Formula	Space group	System	Method	Average volume per atom [Å^3/atom]	experiment
TiSiO4	Cmmm	-	PET-OMat-S (machine-learned potential)	9.4	-
W2Mo	P-3m1	-1.5% biaxial strain in the (0001) plane	PBEsol	15.3	-
antifluorite Mg2Sn	Fm-3m	at 2 GPa	PBEsol	24.6	Mg2Sn (Fm-3m) at ambient pressure: volume = 25.80 Å³/atom (diffraction)
MnFe2	P-3m1	-3% biaxial strain in the (0001) plane	PET-OMat-S (machine-learned potential)	10.2	-
Ag2MnSe2O8	C2/c	-	PBE+U	14.9	-
ordered W0.5Mo0.5O3	I4/mmm	at 7.5 GPa	PBEsol	13.3	-
CaZn2Sb2	P-3m1	+1.5% biaxial strain in the (0001) plane	LDA	24.4	unstrained CaZn2Sb2 (P-3m1): volume = 25.50 Å³/atom (diffraction)
CuCoOS	Cm	-	PET-OMat-S (machine-learned potential)	14.7	-
anatase HfO2	I41/amd	-	SCAN	13.7	HfO2 (P21/c): volume = 11.53 Å³/atom (diffraction)
Ni2In-type MnPtGa	-	-	PBE	15.1	volume = 15.08 Å³/atom (diffraction)
BiMnO3	R3m	-	PBE	13.0	-
HfZrMo4N6	P312	-	r2SCAN	10.6	-
ordered Cd0.5Zn0.5Se	P-4m2	-	LDA	24.9	-
Fe2Co4InAl	R-3m	+3.6% biaxial strain in the (0001) plane	SevenNet-l3i5 (machine-learned potential)	13.1	-
ordered Ge0.5Si0.5O2	C2	at 3 GPa	rigid-ion Morse (force field)	14.9	-
epsilon-Hf3N2	-	-1% biaxial strain in the (0001) plane	rev-vdW-DF2	13.6	-
chalcopyrite ZnSiAs2	-	-	PBEsol	21.4	-
VAsO5	P-1	-	vdW-DF2	15.8	VAsO5 (P21/c): volume = 11.92 Å³/atom (298 K, diffraction)
In2Al5	I4/mmm	-	SevenNet-l3i5 (machine-learned potential)	19.5	-
GeSi2O6	C2	-2.4% biaxial strain in the (001) plane	PET-OMAD-S (machine-learned potential)	12.6	-
ordered GeS0.5Se0.5	Pmn21	-	rev-vdW-DF2	22.3	-
W	-	-	LAK	16.1	volume = 15.85 Å³/atom (diffraction)
LiNbO3	C2/m	-0.5% biaxial strain in the (001) plane	PET-OMat-S (machine-learned potential)	12.8	unstrained LiNbO3 (R3c): volume = 10.61 Å³/atom (293 K, diffraction)
NaNbS2	P63/mmc	-	PBE	18.0	volume = 17.81 Å³/atom (diffraction)
Ag5In4Sn	Cm	-2% biaxial strain in the (010) plane	PBEsol	20.7	-
corundum V2O3	-	+1.2% uniaxial strain along [0001]	PBEsol	9.4	unstrained V2O3 (R-3c): volume = 9.91 Å³/atom (diffraction)
GaAlNP	Pmm2	-	PET-OMAD-S (machine-learned potential)	15.1	-
CsFeS2	Immm	-	r2SCAN	29.6	volume = 28.79 Å³/atom (diffraction)
CuPt-ordered Ga0.5Al0.5As	R3m	-3% uniaxial strain along [0001]	PBEsol	22.6	-
Nb2C	P-3m1	+2.4% biaxial strain in the (0001) plane	MACE-MPA-0 (machine-learned potential)	14.5	-
orthorhombic BaTiO3	-	-	SCAN	13.1	volume = 12.87 Å³/atom (diffraction)
ordered Sn0.5Si0.5O2	P21/c	at 2.5 GPa	rigid-ion Morse (force field)	10.0	-